Simulation summary

compound; space group; functional; result; experiment
NiCo₂Sn₂; P3m1, no. 156; GGA-PBEsol; V/N 14.9 Å^3/atom; -
Sr₂SCl₂; P-3m1, no. 164; rev-vdW-DF2; me* 0.58 m_e; -
ScSO; Cmce; GGA-PBEsol; "polycrystalline shear wave velocity 3.825 km/s; elastic-constant Debye temperature TD 532.2 K"; -
AlPt; P4/mmm, no. 123; HSEsol; theoretical band-gap energy 0.00 eV; AlPt (P213): band gap 0 eV (a metal, no gap)